In the lab, unstrained AlCo2Nb (Fm-3m) shows an ordered moment of 0.67 μB (for Co). HSE06 hybrid DFT predicts that Heusler AlCo₂Nb [Fm-3m, No. 225] (-0.8% (001) biaxial strain) has an electronic density of states near the Fermi level (within about 0.2 eV) of 0.225 states/eV per atom, a spin polarisation in the vicinity of the Fermi level of 18.21 %, a largest local magnetic moment (spin contribution) of 1.416 μB, a strain energy per atom of 1.509 meV/atom and a ⟨σ∥⟩ (tension positive) of -2.408 GPa.